Task: estimate the AM05 result for InAl₂PAs₂(100) in No. 44 (8.2 Å film).
Answer: electron affinity χ 4.04 eV

Measurements on Cu (Fm-3m) find a volume of 11.81 Å³/atom (diffraction).
Task: estimate the SevenNet-0 (machine-learned potential) result for face-centered cubic Cu.
Answer: cell volume per atom 11.8 Å3/atom

Q: What does PET-OMAD-S+D3(BJ) (machine-learned potential) give for MoSeTe in Pmma?
A: The lowest optical-branch frequency at the BZ center (negative for an imaginary mode) is 31.01 cm⁻¹.

Q: What does MACE-MPA-0 (machine-learned potential) give for a neutral Nb-on-Ta antisite defect (Nb_Ta) in ordered Ta₀.₅Nb₀.₅N in No. 25 (32-atom cell, from the pure elements)?
A: The formation enthalpy is 0.02 eV.

Task: estimate the r²SCAN result for Na₂CoSnO₄ in No. 12.
Answer: total magnetic moment per atom 0.38 μB/atom

Task: estimate the PBE result for ScNbSi₂(100) in No. 31 (7.4 Å film).
Answer: mean nearest-neighbour distance 2.520 Å, slab thickness d between the centres of the outermost atoms 5.813 Å and shortest interatomic distance 2.393 Å

Task: estimate the rev-vdW-DF2 result for a sheet of Ni2Cl3Br in C2/m (2 layers).
Answer: mean nearest-neighbour distance 2.408 Å, thickness between the outermost atoms 8.919 Å and average interlayer spacing 5.893 Å

Task: estimate the PBE+D3(BJ) result for Cl substituting for O (5-fold site) in BaBe3O4 in P-62c (1 in 32).
Answer: total spin moment per cell 1.001 Bohr magnetons and highest spin moment of any atom 0.032 Bohr magnetons